Simulation summary

Crystal & Symmetry & Case & Method & Remark & Result & lab value \\
\hline
CdPb3Cu2O6 & P4mm & - & r²SCAN & doubtful: it includes the strain energy of another functional's geometry & formation enthalpy -0.97 eV atom⁻¹ & - \\
MnP-type iron arsenide & - & (010) in-plane biaxial strain of +2.4% & PBE & - & lattice parameter along the a axis 5.599 Å; lattice parameter b 3.210 Å; lattice parameter c 6.190 Å; mass density 7.808 g/cm^3; nearest-neighbor distance averaged over all atoms 2.366 Å; shortest Fe–neighbor distance in the first coordination shell 2.366 Å & FeAs (orthorhombic MnP-type, Pnma): a = 5.439, b = 3.373, c = 6.026 Å (300 K, powder XRD, on the paper's own axes); unstrained FeAs (Pnma): density = 7.83 g/cm³ (298 K) \\